C40 NbSi2 (P6422), -3.6% biaxial strain in the (0001) plane, other dimensions held / DFT (PBEsol) / density of states within about 0.2 eV of the Fermi level: 0.422 states/eV per atom / energy relative to the unstrained cell: 60.29 meV/atom / mean in-plane stress, positive in tension: -19.77 GPa
Ba2LaMnO5 (P21, #4) / PBE+U / volume: 19 Å³ per atom
Li2SnO2 (P-3m1, #164) / DFT (PBEsol) / hole mass (harmonic mean over directions): 0.915 m_e
SnSi7Ge8 (Cm, #8) / DFT (PBE) / lattice constant a: 13.29 Å / lattice constant b: 4.009 Å / lattice constant c: 13.90 Å / density: 4.079 g/cm³ / mean distance to the nearest neighbour: 2.431 Å / β of the conventional cell: 99.97 °
CdHgSeTe (R3m), at 2 GPa / HSE06+D3(BJ) / computed smallest direct gap: 0.391 eV
MnCoNiGe (F-43m, #216) / DFT (PBE) / magnetic moment: 1.2 μB per atom; vs experimental value: MnCoNiGe (alloy, Fm-3m): saturation moment per atom = 1.025 μB (5 K, magnetisation isotherm to 50 kOe)
ZnSe (P6222, #180) / PBE+D3(BJ) / density: 5.886 g/cm³ / mean distance to the nearest neighbour: 2.484 Å / lattice constant a: 3.950 Å / lattice constant c: 9.042 Å / mean distance from the Zn site to its 2 nearest neighbours: 2.484 Å; vs experimental value: ZnSe (F-43m): density = 5.27 g/cm³ (Irtran 4)
In2Ga2N3Sb (P1) / DFT (PBE) / volume: 19 Å³ per atom
NbS2Cl2, 2D sheet, on the lattice of NbS2Br2 / HSE06@PBE / computed smallest direct gap: 2.542 eV
Zn5Ge3O8 (Cm, #8), at 1 GPa / GLLB-SC / computed band gap: 1.2 eV
SrCaTi2O6 (I-42m, #121) / DFT (PBE) (remark: doubtful: it includes the strain energy of another functional's geometry) / formation energy: -3.1 eV per atom
YGa2AlN4 (P-42m, #111) / PET-MAD-S 1.6 (machine-learned potential) / bulk modulus: 166 GPa
pyrochlore Y2Hf2O7 (Fd-3m, #227) / HSE06@PBE / computed band gap: 4.9 eV
NaCd3 (Pm-3m) / DFT (PBEsol) / Poisson's ratio (Hill average): 0.343 / longitudinal speed of sound in a polycrystal: 2.888 km/s / transverse speed of sound in a polycrystal: 1.412 km/s / elastic Debye temperature: 168.5 K
InGaAlAs3 (P3m1, #156), -3% biaxial strain in the (0001) plane / B3LYP / computed smallest direct gap: 1.018 eV
LiSc (P4/mmm, #123) / DFT (PBEsol) / formation energy: 0.1 eV per atom
cubic ScPb2TaO6 (Fm-3m) / DFT (PBE) / formation energy: -2.3 eV per atom
NiB (P63/mmc, #194), +1% biaxial strain in the (0001) plane / PET-OMat-S (machine-learned potential) / lowest optical phonon at the zone centre (negative if imaginary): 193.8 cm⁻¹
Ni3AgBi (P-6m2, #187), on the lattice of Ni3InBi / AM05 / density of states within about 0.2 eV of the Fermi level: 0.764 states/eV per atom
Hf3Zr2N5 (C2/m, #12), -1.6% uniaxial strain along [001] / DFT (PBE) / lattice constant a: 10.09 Å / lattice constant b: 4.570 Å / lattice constant c: 7.087 Å / density: 11.14 g/cm³ / mean distance to the nearest neighbour: 2.242 Å / shortest distance from Hf to its first shell of neighbours: 2.223 Å
Ir5Sn7 (I4mm) / RPBE (remark: doubtful) / density of states within about 0.4 eV of the Fermi level: 0.366 states/eV per atom
In5BP6 (Cm, #8) / r2SCAN meta-GGA / volume: 23 Å³ per atom
Ge2Sb2O5 (P-3m1, #164) / DFT-LDA (remark: doubtful: it includes the strain energy of another functional's geometry) / formation energy: -1.0 eV per atom
MnFe6Pt (Cmmm, #65), at 4.5 GPa / DFT (PBE) / density of states within about 0.2 eV of the Fermi level: 1.034 states/eV per atom / spin polarisation near the Fermi level: 16.97 % / largest spin moment on one atom: 2.447 μB
VMo2CrN4 (P-6m2) / MACE-MPA-0 (machine-learned potential) / lowest optical phonon at the zone centre (negative if imaginary): 105.6 cm⁻¹
RbO3Cl (R3m) / GW (G0W0@PBE) (remark: doubtful: the step to a band edge, which was taken from another method's bands, may not hold here) / computed band gap: 8.6 eV
VTiNbO6 (Cm), -3% biaxial strain in the (001) plane / r2SCAN meta-GGA / largest spin moment on one atom: 1.685 μB
Zr4C3N (R-3m, #166), -0.75% biaxial strain in the (0001) plane / DFT (PBEsol) / volume: 12 Å³ per atom
Al4P2NSb (Pmm2) / DFT (PBEsol) / formation energy: -0.5 eV per atom
Mg4HfSiO8 (C2/m, #12), +2% uniaxial strain along [010] / SCAN / volume: 11 Å³ per atom
ZnSiN2 (R3m), -2.25% uniaxial strain along [11-20], other dimensions held / PET-OMAD-S (machine-learned potential) / energy relative to the unstrained cell: 5.644 meV/atom / uniaxial stress, positive in tension: -7.749 GPa
BN, sheet, +2.4% uniaxial strain along a shortest lattice vector / r2SCAN meta-GGA / ionization energy: 6.1 eV